Computed values

Compound & Symmetry & Case & Theory & Remark & Result & expt. \\
\hline
Be2Si2As3P & C2 & - & r2SCAN meta-GGA & - & formation energy from the elements -0.3 eV/atom & - \\
Pd2ZrSn & Fm-3m & (100) surface & r2SCAN meta-GGA & - & surface energy σ 1.6 J m-2 & - \\
monoclinic La$_3$O$_{12}$Sc$_4$Y & Pm & - & r2SCAN meta-GGA & - & r2SCAN electronic dielectric constant 4.56 & - \\
α-gallium phosphate & P3$_1$21 & - & HSE06 hybrid DFT & - & calculated VBM–CBM gap 6.6 eV & band gap = 7.1 eV \\
monoclinic Bi$_8$CoIn$_3$Nb$_4$O$_{28}$ & P2 & - & r2SCAN meta-GGA & - & calculated VBM–CBM gap 2.1 eV & - \\
CoTi4Se8 & C2/m & - & r2SCAN meta-GGA & - & mean atomic volume 20 Å^3/atom & - \\
tetragonal Mn$_4$P$_2$Sc & P4$_2$/mnm & - & r2SCAN meta-GGA & - & bulk modulus B$_0$ 98 GPa & - \\
monoclinic LaSc$_3$Se$_6$ & P2$_1$/m & (10$\bar{1}$) surface & r2SCAN+rVV10 & - & surface energy σ 0.8 J m-2 & - \\
monoclinic IrSbSe$_4$ & C2/m & (100) surface & r2SCAN+rVV10 & - & electron affinity (semilocal DFT) 4.86 eV; semilocal ionization energy 5.50 eV & - \\
MnAl7Ru8O32 & P-1 & - & r2SCAN meta-GGA & the magnetic order is undecided & site magnetic moment (max.) 2.48 μ_B; saturation magnetization 0.00 T; E(lowest non-FM order) − E(FM) -143 meV per magnetic atom & - \\
Zr8C3O2 & C2/m & - & r2SCAN meta-GGA & - & mean atomic volume 15 Å^3/atom & - \\
orthorhombic MgO$_4$SnZn & Imma & - & r2SCAN meta-GGA & - & ρ 5.64 g/cm³; energy relative to competing phases -8 meV atom⁻¹; cohesive energy 4.68 eV/atom & - \\
C11b HfPd$_2$ & - & - & r2SCAN meta-GGA & metallic, and in good metals electrons carry most of the heat & Debye sound velocity 2.06 km/s; maximum speed of sound in any direction 4.78 km/s; minimum sound velocity over all directions 0.77 km/s; longitudinal acoustic impedance of the polycrystalline aggregate 54.7 MRayl; amorphous limit of the lattice thermal conductivity at 300 K from the Cahill model 0.63 W/m·K & - \\
Zn5In2Te8 & I-4m2 & start: r²SCAN & GW (G0W0@r2SCAN) & - & calculated VBM–CBM gap 1.8 eV & - \\
rhombohedral In$_6$O$_{12}$W & R$\bar{3}$ & - & HSE06 hybrid DFT & - & net magnetization 0.0 Bohr magnetons per atom & - \\
mitrofanovite Pt$_3$Te$_4$ & R$\bar{3}$m & (0001) surface & RPBE & - & ΔE$_{ads}$(OH) at the RPBE level 1.01 eV; ΔE$_{ads}$(OOH) at the RPBE level 4.30 eV; DFT-RPBE adsorption energy of OH relative to that of OOH -3.295 eV & - \\
tetragonal AlCuHg$_2$Te$_4$ & I$\bar{4}$ & V$_\text{Al}$ (q = 0) center, Al-rich & r2SCAN+rVV10 & - & defect formation enthalpy ΔH$_f$ 2.3 eV & - \\
Al27BiP26 & F-43m & carriers: holes & HSE06 without spin-orbit coupling, at 300 K & - & density of states effective mass of holes m$_{dh}$ from HSE06 neglecting spin-orbit interaction 1.88 mₑ & - \\
triclinic IrO$_9$P$_3$ & P$\bar{1}$ & - & r2SCAN meta-GGA & - & bulk modulus B$_0$ 26 GPa & - \\
orthorhombic CuGaSSe & I2$_1$2$_1$2$_1$ & - & an optimally tuned hybrid (PBE-based, with a spin-orbit correction) & - & calculated energy difference ΔE$_g$ between the smallest direct and fundamental band gaps using the optimally tuned (OT) hybrid 0.00 eV & - \\
hexagonal C$_3$Hf$_4$Sn & P6$_3$/mmc & (10$\bar{1}$2) surface & r2SCAN+rVV10 & - & surface energy σ 2.5 J m-2 & - \\
monoclinic CdK$_2$O$_4$Sn & P2/c & - & r2SCAN+rVV10 & - & formation energy from the elements -1.8 eV/atom & - \\
Zn2GaPN4 & Pmn21 & - & HSE06 hybrid DFT & - & calculated VBM–CBM gap 3.7 eV & - \\
monoclinic BGe$_8$Si$_{24}$Ti$_{32}$ & Cm & no spin & r2SCAN meta-GGA & - & ρ 4.80 g/cm³; cohesive energy 5.32 eV/atom; D(E$_F$) 0.274 per eV per atom & - \\
BiScO4 & P2/c & (100) surface & r2SCAN+rVV10 & - & surface energy σ 1.3 J m-2 & - \\
triclinic sodium tetratellurite & P$\bar{1}$ & (010) surface & r2SCAN meta-GGA & - & electron affinity (semilocal DFT) 2.79 eV; semilocal ionization energy 6.30 eV & - \\
Ca3Si2O7 & P21/c & Na on Ca's site & the study of a defect in HSE06 (with r2SCAN's lattice and size correction) & - & donor level below the CBM (HSE06) 5.53 eV; HSE06 defect acceptor level above the VBM 0.65 eV; ionisation energy of the defect's deepest level with respect to the nearer band edge (HSE06) 0.65 eV & - \\
tetragonal CaIn$_{23}$Sc$_8$ & P4/mmm & - & r2SCAN meta-GGA & - & ρ 6.88 g/cm³; energy relative to competing phases 34 meV atom⁻¹; cohesive energy 3.20 eV/atom; D(E$_F$) 0.45 per eV per atom & - \\
rhombohedral N$_3$Sc$_4$ & R$\bar{3}$m & - & r2SCAN meta-GGA & - & modulus of elasticity in shear 89 GPa; tensile modulus 221 GPa & - \\
cubic Li$_2$PdSn & F$\bar{4}$3m & - & r2SCAN meta-GGA & - & modulus of elasticity in shear 31 GPa; tensile modulus 82 GPa & - \\
trigonal N$_3$ScTi$_2$ & P$\bar{3}$m1 & - & DFT (PBEsol) & - & modulus of elasticity in shear 189 GPa; tensile modulus 461 GPa & - \\
tetragonal AgAlHg$_2$Se$_4$ & I$\bar{4}$2m & H$_\text{i}$ center & r2SCAN+rVV10, against HSE06's band edges & - & E$_f$(H_i⁺, E$_F$ = E$_{VBM}$) 0.44 eV & - \\